- Pt2TiO6 (space group Pmn21): r2SCAN+U share of the heat-carrying phonons' scattering that is by four-phonon collisions at 300 K by the Boltzmann equation in r2SCAN+U 7.0 %
- trigonal AgRhS2 (space group #156): r2SCAN+rVV10 density 6.39 g/cm³, energy above competing phases 48 meV/atom, cohesive energy 4.19 eV/atom
- rhombohedral ErF3O3Rb2Se (space group #160): r2SCAN+rVV10 formation energy -2.78 eV per atom
- hexagonal B2Ni3W3 (space group #189): DFT-r2SCAN bulk modulus 308 GPa
- trigonal CsCu3O2 (space group #164), temperature: 600, bands: hse06, doping: 21: r2SCAN's bands fitted to HSE06's (with spin-orbit coupling) band gap of the bands used, in HSE06 with spin-orbit coupling, negative for an overlap 2.75 eV
- rhombohedral Ba2FeNb3O12Rb2 (space group #160): PBEsol+U static dielectric constant 210.9
- monoclinic La2O12TlVW2 (space group #15), temperature: 300: Boltzmann equation in PET-MAD, on a structure that the potential relaxed and DFT didn't mean lattice thermal conductivity at 300 K by the Boltzmann equation in a learned potential 0.77 W/(m K), lattice thermal conductivity in its best direction at 300 K by the Boltzmann equation in a learned potential 0.87 W/(m K), lattice thermal conductivity in its worst direction at 300 K by the Boltzmann equation in a learned potential 0.72 W/(m K), ratio of the best direction's lattice thermal conductivity to the worst's at 300 K by the Boltzmann equation in a learned potential 1.21, mean lattice thermal conductivity with one isotope of each element at 300 K by the Boltzmann equation in a learned potential 0.77 W/(m K), mean width of the phonons, as a share of their frequency, at 300 K by the Boltzmann equation in a learned potential 6.66 %
- CaCuTeF (space group P4/nmm): DFT-HSE06 calculated band gap 2.74 eV
- orthorhombic B2MoNi (space group #62): DFT-r2SCAN volume 9.1 Å³ per atom
- hexagonal Ga2La(10-12) surface (space group #191): DFT-r2SCAN surface energy 1.25 J/m²
- rhombohedral Al3FeO6 (space group #146): r2SCAN+U calculated least direct gap 3.44 eV
- LaRhO3 (space group Pnma): DFT-r2SCAN volume 12.5 Å³ per atom; vs experiment: volume 12.43 Å³/atom (294 K, diffraction)
- orthorhombic CuK3Sn4(110) surface (space group #59): DFT-r2SCAN ionization energy 2.58 eV
- tetragonal N2RbTa(101) surface (space group #122): DFT-r2SCAN work function 3.15 eV
- hexagonal MoPd3Pt3 (space group #176): DFT-r2SCAN magnetic moment 0.00 μB per atom
- TbCu2Al (space group Fm-3m): DFT-r2SCAN logarithmic mean energy of the phonons that couple in r2SCAN 7.5 meV, London penetration depth without defects in r2SCAN 50 nm, coherence length without defects in r2SCAN 784 nm, product of λ and the phonons' mean square energy in r2SCAN 98 meV²